DFT-r2SCAN run on La2Au3Si (No. 25) finished: theoretical VBM–CBM gap = 0.00 eV
rVV10 run on Hf2ZrSnSe4S4 (C2/m) finished: mean atomic volume = 24.8 A^3/atom
DFT-r2SCAN run on PdSe2 (No. 61), uniaxially strained by +1% along [100] finished: mean atomic volume = 20.2 A^3/atom; vs measured: unstrained PdSe2 (Pbca): volume = 21.20 Å³/atom (diffraction)
DFT-PBEsol run on BaTiN2 (No. 129) finished: elastic modulus C33 = 138.7 GPa, elastic modulus C44 = 35.77 GPa, Hill-averaged Poisson ratio = 0.310, longitudinal sound speed in the polycrystalline material = 5.634 km/s, aggregate shear-wave velocity V_S = 2.955 km/s, Debye temperature from elastic constants = 393.6 K
PBEsol+DMFT run on Hf2AgNi (No. 38) finished: theoretical VBM–CBM gap = 0.00 eV
DFT-PBEsol run on YBi3O4Se2 (No. 38), biaxially strained by -0.5% in the (001) plane finished: elastic strain energy = 0.601 meV atom⁻¹, mean in-plane stress σ_∥ (positive = tensile) = -1.088 GPa
DFT-PBEsol run on InAl3N4 (No. 156) finished: theoretical direct gap E_g,dir = 1.378 eV
MS0 run on H4PbNCl3 (R3) finished: m_e* = 0.54 m₀
rev-vdW-DF2 run on La4AsPI4 (No. 12), constrained to the La4AsPBr4 lattice finished: density of states N(E) averaged over approximately E_F ± 0.2 eV = 0.315 states/eV per atom
DFT-PBEsol run on ZnWN2 (No. 194), biaxially strained by -0.75% in the (10-10) plane finished: elastic strain energy = 2.417 meV atom⁻¹, mean in-plane stress σ_∥ (positive = tensile) = -4.403 GPa
DFT-PBEsol run on SnSi7 (P3m1) finished: density of states N(E) averaged over approximately E_F ± 0.2 eV = 0.109 states/eV per atom
DFT-r2SCAN run on BaO (No. 186) finished: mean atomic volume = 24.4 A^3/atom
DFT-r2SCAN run on Sr2Si2As3P (No. 5) finished: formation energy from the elements = -0.77 eV per atom
DFT-r2SCAN run on InAlB2P4 (No. 25) finished: mean atomic volume = 16.8 A^3/atom
DFT-HSE06 run on HfNi6Sn (No. 187) finished: theoretical VBM–CBM gap = 0.00 eV
DD-r2SCANH run on NaGaSTe (No. 9) finished: theoretical direct gap E_g,dir = 3.571 eV
PET-OMAD-S (machine-learned potential) run on delafossite LaCuO2, biaxially strained by -1.2% in the (0001) plane finished: mean atomic volume = 17.7 A^3/atom; vs measured: unstrained LaCuO2 (R-3m): volume = 18.10 Å³/atom (diffraction)
SevenNet-0 (machine-learned potential) run on Y2In2Se3S3 (No. 1) finished: mean atomic volume = 26.4 A^3/atom
MACE-MPA-0 (machine-learned potential) run on MgIrAgAl (No. 216) finished: formation energy from the elements = -0.40 eV per atom
r2SCAN+D3(BJ) run on ZrSSe (No. 156) finished: ρ = 4.645 g/cm^3, average nearest-neighbor distance = 2.619 Å, a-axis lattice constant = 3.727 Å, c-axis lattice parameter = 18.03 Å, mean Zr-site bond distance (CN = 6) = 2.626 Å
PET-OMAD-S (machine-learned potential) run on Cd2HgSe2S (Cm) finished: mean atomic volume = 27.2 A^3/atom
DFT-r2SCAN run on Y2NiGe (No. 38) finished: frequency of the lowest Γ-point optical mode (negative values denote imaginary frequencies) = 111.9 1/cm
r2SCAN+SOC run on W2TiMoTe8 (No. 187), uniaxially strained by -0.75% along [11-20] finished: density of states N(E) averaged over approximately E_F ± 0.4 eV = 0.224 states/eV per atom
DFT-r2SCAN run on BAl3P3As (No. 25) finished: theoretical direct gap E_g,dir = 1.092 eV